Calculated properties

ZnTi4As4Se [I4/mmm], (001) surface plane, slab thickness = 7.6 Å by PBEsol → mean nearest-neighbor separation 2.481 Å, geometric slab thickness excluding atomic radii 6.027 Å, minimum nearest-neighbour distance 2.392 Å
In2GaSe3 [P1], 2D sheet, number of layers: 1 by HSE06@PBE → calculated Eg (direct) 2.535 eV
orthorhombic tridymite (silica) [C2221] by MACE-MPA-0 (machine-learned potential) → mean atomic volume 15.8 Å³/atom; vs measured: volume 15.08 Å³/atom (diffraction)
CsCNS [Pnma], (100) surface plane, slab thickness = 4.1 Å by r2SCAN → ionization energy 6.08 eV